Computed values

Compound  Symmetry  Functional  Remark  Result  experiment
half-Heusler HfCoSb  No. 216  LDA  -  energy of formation -0.80 eV/atom  -
orthorhombic GeS  Pnma  GGA-PBEsol  -  energy of formation -0.31 eV/atom  formation enthalpy = -69 kJ/mol (orthorhombic)
Magnéli phase tetravanadium heptoxide  -  B3LYP  in its own antiferromagnetic order  net moment 0.00 μB/atom  -
Rh2 Sn1 Ti1  No. 139  HSEsol  -  volume 15.0 Å³/atom  -
defect chalcopyrite zinc indium telluride  -  MS2  -  volume 33.5 Å³/atom  -
T′-neodymium copper oxide  -  optB88-vdW  4f moments left out  spin moment of Cu 0.06 μB  ordered moment = 0.46 μB (for Cu, neutron scattering)
Ca(OH)2  P-3m1  AM05  -  elastic constant C33 32.8 GPa; elastic constant C44 7.6 GPa; elastic constant C66 35.9 GPa  C33 = 35.4 GPa (single crystal, Brillouin scattering), C44 = 12 GPa (single crystal, Brillouin scattering), C66 = 35 GPa (portlandite, single crystal, Brillouin spectroscopy)
scheelite-type BaMoO4  I41/a  HSE  -  energy of formation -2.58 eV/atom  formation enthalpy = -1550 kJ/mol (scheelite, tetragonal, powder, 298.15 K, solution calorimetry)
SrMn2As2  P-3m1  LAK  -  volume 24.4 Å³/atom  -
tetragonal ferrous telluride  -  RPBE  -  energy of formation -0.10 eV/atom  -
calcite calcium carbonate  No. 167  rVV10  -  computed least direct gap 5.10 eV  -
BaLa2In2S7  Pbam  r2SCAN0  -  lattice constant a 11.662 Å; lattice constant b 12.480 Å; lattice constant c 4.074 Å  -